Computed values

Q: What does DFT (r2SCAN) give for Ni5CuGa4 (space group P4/mmm) (-1.6% biaxial strain in the (001) plane) (remark: doubtful)?
A: The energy relative to the unstrained cell is 1.361 meV/atom.

Task: estimate the r2SCAN-L result for Co2IrW (space group Cmcm, #63) (under biaxial strain of +1.6% in the (010) plane).
Answer: density of states within about 0.2 eV of the Fermi level 0.603 states/eV per atom, spin polarisation near the Fermi level 10.78 % and largest spin moment on one atom 0.688 μB

Q: What does TM give for AlCo8Nb2Ni (space group P3m1, #156)?
A: The calculated band gap is 0.00 eV.

Q: What does DFT (r2SCAN) give for Fe2GaTi (space group Fm-3m, #225) (remark: doubtful)?
A: The density is 7.202 g/cm³, the mean distance to the nearest neighbour is 2.580 Å, the lattice constant a is 5.958 Å and the mean distance from the Fe site to its 8 nearest neighbours is 2.580 Å.
In experiments on it, a = 5.854 Å (diffraction).

Task: estimate the MACE-MPA-0 (machine-learned potential) result for CrFe2Rh (space group I4/mmm, #139).
Answer: lowest optical phonon at the zone centre (negative if imaginary) 150.9 cm⁻¹

Q: What does revTPSS give for ordered MgS0.5Se0.5 (space group I41/amd, #141) (remark: doubtful: it includes the strain energy of another functional's geometry)?
A: The energy of formation is -1.45 eV/atom.

Q: What does DFT (r2SCAN) give for RhCo6 (space group C2/m)?
A: The density of states within about 0.2 eV of the Fermi level is 0.825 states/eV per atom, the spin polarisation near the Fermi level is -64.93 % and the largest spin moment on one atom is 1.898 μB.

Q: What does DFT-PBEsol give for C3S (space group I4/mcm, #140) (remark: doubtful)?
A: The hole mass (harmonic mean over directions) is 1.232 m_e.

Q: What does hybrid DFT (HSE06) give for Bi2C4O16Rb6S (space group Fd-3, #203)?
A: The calculated band gap is 0.00 eV.

Q: What does rVV10 give for C12H4I4O2S4 (space group P-1, #2) ((100) in-plane biaxial strain of +1%, no out-of-plane cell relaxation)?
A: The energy relative to the unstrained cell is 0.375 meV/atom and the mean in-plane stress, positive in tension is 0.330 GPa.

Task: estimate the SOGGA result for MnFe14Si (space group Cmmm).
Answer: net moment 1.84 μB/atom

Q: What does PET-MAD-S 1.6+D3(BJ) (machine-learned potential) give for ordered Mg0.25Hg0.75Se0.75Te0.25 (space group P3m1, #156) (under biaxial strain of -1.5% in the (11-20) plane)?
A: The energy relative to the unstrained cell is 2.312 meV/atom and the mean in-plane stress, positive in tension is -0.842 GPa.

Task: estimate the PBEsol+D3 result for C2H6S2 (space group P212121, #19) ([100], [010] shear strain component = +3%).
Answer: hole mass (harmonic mean over directions) 3.785 m_e

Task: estimate the DFT-PBEsol result for K2SnSeTe (space group P21/m) (+1.5% uniaxial strain along [010]).
Answer: energy relative to the unstrained cell 0.795 meV/atom and uniaxial stress, positive in tension 0.492 GPa

Q: What does DFT (r2SCAN) give for Al3S2 (space group R-3m, #166)?
A: The density of states within about 0.2 eV of the Fermi level is 0.373 states/eV per atom, the elastic constant C11 is 108.6 GPa, the elastic constant C12 is 35.82 GPa, the elastic constant C13 is 58.87 GPa, the elastic constant C33 is 153.5 GPa and the elastic constant C44 is -3.89 GPa.

Q: What does DFT (r2SCAN) give for MoNb7 (space group P4/mmm, #123) (under biaxial strain of +1.5% in the (110) plane)?
A: The volume is 17.8 Å³/atom.